Calculated properties

Task: estimate the mBEEF result for InAuSb2 (space group Pmm2) (on the lattice of InGaSb2) (remark: doubtful: the cells may differ in a second way, such as a distortion that only some of them made, so their differences needn't come from the stated change).
Answer: density of states within about 0.2 eV of the Fermi energy 0.437 states/eV per atom and average Fermi velocity 9.355 10⁵ m/s

When TaP (I41md) is measured, the highest zone-centre phonon is 411 cm⁻¹ (single crystal, Raman at room temperature).
Q: What does DFT (LDA) give for TaP (space group I41md) (remark: without LO-TO splitting)?
A: The maximum zone-center phonon frequency (no LO-TO splitting) is 414 1/cm.

Task: estimate the HISS result for ordered PbSe0.8Te0.2 (space group C2/m) (uniaxial [001] strain of -0.75%).
Answer: calculated energy band gap 0.9 eV

Task: estimate the MACE-MPA-0 (machine-learned potential) result for InCu2Mg3 (space group P4/mmm).
Answer: formation energy -0.1 eV/atom

Task: estimate the PET-OMAD-S (machine-learned potential) result for ordered Hf0.5Ti0.5B2 (space group P6/mmm).
Answer: formation energy -1.1 eV/atom

Q: What does hybrid DFT (HSE06) give for CoLaP (space group I41md) (remark: doubtful: a missing or small moment may come from starting with too little spin, or none; without LO-TO splitting)?
A: The maximum zone-center phonon frequency (no LO-TO splitting) is 307 1/cm.

Task: estimate the DFT (r2SCAN) result for CsK2AsO4 (space group I-42m) (at 5 GPa).
Answer: lattice constant a 6.246 Å, lattice constant c 7.400 Å, density ρ 4.027 g/cc and average nearest-neighbor distance 2.075 Å

Q: What does HSE06+D3(BJ) give for WZrS4 (space group P2/m)?
A: The bulk elastic modulus is 57 GPa.

Task: estimate the r2SCAN+D3(BJ) result for SbPTeSe2 (space group Cm) (on the lattice of SbAsTeSe2).
Answer: minimum optical phonon frequency ω_min at the Γ point (imaginary modes negative) -118.6 1/cm

Q: What does DFT (PBEsol) give for Rb2P2SO5 (space group Imm2)?
A: The orientationally averaged effective hole mass (harmonic average) is 1.901 m₀.

Q: What does HSE06+D3(BJ) give for SbN2F5 (space group Immm) (remark: doubtful)?
A: The orientationally averaged effective hole mass (harmonic average) is 5.835 m₀.

Task: estimate the DFT (r2SCAN) result for Ga2InSb3 (space group Cmc21).
Answer: formation energy -0.2 eV/atom

Q: What does PET-OMat-S (machine-learned potential) give for Mg4RbAs3 (space group P4/mmm)?
A: The arithmetic mean of the Voigt and Reuss shear moduli is 15.18 GPa, the Young's modulus (Voigt–Reuss–Hill average) is 37.81 GPa, the elastic constant C11 is 76.17 GPa, the elastic constant C12 is 11.84 GPa, the elastic constant C13 is 6.07 GPa and the elastic constant C33 is 36.86 GPa.

Q: What does PET-MAD-S 1.6 (machine-learned potential) give for In2Al4As3PSb2 (space group C2)?
A: The arithmetic mean of the Voigt and Reuss shear moduli is 30.71 GPa, the Young's modulus (Voigt–Reuss–Hill average) is 78.67 GPa, the Γ-point frequency of the computational cell's topmost phonon branch is 374.3 1/cm, the InAl2P2Sb–InAl2As2Sb mixing energy (Imm2 endmembers as reference) is -0.044 meV/atom, the Poisson's ratio (Voigt–Reuss–Hill average) is 0.281 and the empirical Vickers hardness estimate is 4.638 GPa.

Q: What does DD-r2SCANH+SOC give for ordered Ta0.5Nb0.5CoSi (space group P-4m2) (remark: doubtful: the step to a band edge, which was taken from another method's bands, may not hold here)?
A: The calculated Eg^dir is 1.779 eV.

Task: estimate the DFT (LDA) result for ordered Cs1.5Rb0.5TlInTe2 (space group Pm).
Answer: orientationally averaged effective hole mass (harmonic average) 0.756 m₀ and Cs2TlInTe2–Rb2TlInTe2 mixing energy (Pm endmembers as reference) -1.342 meV/atom

Task: estimate the r2SCAN+D4 result for ordered Cs0.25Rb0.5K0.25I (space group Cmmm).
Answer: average electronic part of the relative permittivity 2.692 and static refractive index n(0) averaged over directions 1.641

Q: What does DFT (PBEsol) give for Cu4SnSb10 (space group R3m)?
A: The formation energy is 0.2 eV/atom.

Task: estimate the r2SCAN+D3(BJ) result for AsTe2 (space group C2/m).
Answer: mean atomic volume 31 Å3/atom

Task: estimate the DFT (r2SCAN) result for Li2Pb2S3 (space group C2/m).
Answer: formation energy -1.0 eV/atom

Q: What does DFT (r2SCAN) give for AlCoRu (space group Cmcm) ((001) plane strained biaxially by +1.6%, remaining dimensions unchanged)?
A: The net magnetization is 0.9 μB per atom.

Task: estimate the DFT (PBEsol) result for InAl4N2As3 (space group R3m) (on the lattice of InAl4N2P3).
Answer: minimum optical phonon frequency ω_min at the Γ point (imaginary modes negative) 30.76 1/cm

Task: estimate the DFT (r2SCAN) result for Ca2MgPAs (space group Cmc21) (+0.8% biaxial strain in the (010) plane).
Answer: mean atomic volume 25 Å3/atom

Task: estimate the DFT (PBEsol) result for Bi2ZnF8 (space group C2/m).
Answer: formation energy -2.4 eV/atom